DFT results

When CdHgZnTe3 [P3m1] is calculated with PBEsol, the calculated HOMO-LUMO energy gap ΔEHL is 0.068 eV.

We ran HSE06 on a substitutional phosphorus impurity at the carbon site in VTl2CS [P-6m2, No. 187] (1 in 7) and found that its total magnetization of the cell is 8.168 μB and its maximum atom-resolved spin moment is 1.265 μB.

When a substitutional antimony impurity at the tellurium site (site 1 of 3) in Cd5Se2Te3 [Cm, No. 8] (1 in 9) is calculated with PBE (remark: doubtful: the moment doesn't fit the electron count, so bands are partly filled on this k-mesh), the calculated HOMO-LUMO energy gap ΔEHL is 0.000 eV.

We ran HSE06@PBE on SnSiO4(100) [P-42_1m, No. 113] (8.9 Å film) and found that its valence band maximum below the vacuum level is 9.00 eV.

We ran PBEsol on Sn3Pt2(0001) [P6_3/mmc, No. 194] (13.0 Å film) and found that its average nearest-neighbour interatomic distance is 2.719 Å, its vertical distance between the film's topmost and bottommost nuclei is 11.08 Å and its shortest nearest-neighbor distance is 2.678 Å.

When ZnCdSe2(11-20) [R3m, No. 160] (8.3 Å film) is calculated with r²SCAN, the E_vac − E_CBM is 3.98 eV.

We ran HSE03 on a sheet of Hf2ZrS6 and found that its E_vac − E_CBM is 5.05 eV.

When Ag2S (P21/c) is measured, the volume is 17.97 Å³/atom (diffraction). We ran SevenNet-l3i5+D3(BJ) (machine-learned potential) on Ag2S [Pn-3m] and found that its volume is 25.8 A^3/atom.

When PbSiAsSb [R3m, No. 160] is calculated with rev-vdW-DF2, the calculated Eg (direct) is 0.731 eV.

We ran PBEsol+D3(BJ) on a 2D form of Ga3In3S2Se4 [Cm, No. 8] (1 layer) (remark: doubtful: it includes the strain energy of another functional's geometry) and found that its formation energy from the elements is -0.44 eV atom⁻¹.

We ran PBE0@PBE on Si3GeSn2(100) [I-4m2, No. 119] (4.1 Å film, hydrogen-capped) and found that its calculated band-gap energy is 2.81 eV.

When the (010) surface of W2GeSi3 [Amm2] (11.5 Å film) is calculated with PBE, the average nearest-neighbour interatomic distance is 2.559 Å, the vertical distance between the film's topmost and bottommost nuclei is 9.843 Å and the shortest nearest-neighbor distance is 2.501 Å.

When a sheet of SnPt2Se6 [C2/m] (2 layers) is calculated with PBE+D3(BJ), the E_vac − E_CBM is 4.68 eV.

We ran PBEsol on a neutral missing arsenic atom in gallium(III) arsenide (GaAs) [Cmc2_1, No. 36] (under +1% of biaxial strain in the (10-10) plane, 32-atom cell) and found that its mean outward relaxation of the nearest neighbours around the defect is -0.198 Å and its largest displacement of a host atom is 0.781 Å.

We ran r²SCAN on RuMo [Pm-3m, No. 221] and found that its net magnetic moment μ is 0.65 μB per atom.

When a substitutional arsenic impurity at the germanium site (next to 1 Ge and 3 Si) in GeSi3 [P3m1, No. 156] (1 in 9) is calculated with LDA (remark: doubtful), the total magnetization of the cell is 0.001 μB and the maximum atom-resolved spin moment is 0.000 μB.

When a neutral missing silicon atom in sinoite (disilicon dinitride oxide) (30-atom cell) is calculated with PBEsol, the mean outward relaxation of the nearest neighbours around the defect is 0.091 Å and the largest displacement of a host atom is 0.229 Å.

When Al2GaAs3(100) [I-4m2, No. 119] (8.0 Å film) is calculated with PET-OMat-S (machine-learned potential), the specific surface energy is 0.66 J/m².

We ran r²SCAN on F substituting for C (site 2 of 2) in TiMoCN [P3m1] (1 in 8) and found that its ΔE_sub is -2.71 eV.

We ran r²SCAN on alpha-nickel monosulfide(11-20) [P6_3/mmc, No. 194] (6.8 Å film) and found that its workfunction is 5.06 eV.

Experiment gives MnO2 (β, P42/mnm) a work function of 5.38 eV (pyrolytic, n-type, high vacuum after heat treatment). When β-manganese dioxide(001) (7.1 Å film) is calculated with PW91 (remark: not the ground state), the workfunction is 5.63 eV.

When a 2D form of Sb2O2BrI [P4mm, No. 99] (1 layer) is calculated with PBE+D3(BJ), the direction-averaged hole mass mh (harmonic mean) is 0.409 mₑ.

We ran r²SCAN on In2ScN3(100) [Cmc2_1, No. 36] (16.0 Å film) and found that its specific surface energy is 1.54 J/m².

When the (311) surface of SrB6 [Pm-3m] (5.0 Å film) is calculated with PBEsol+D3, the valence band maximum below the vacuum level is 3.52 eV.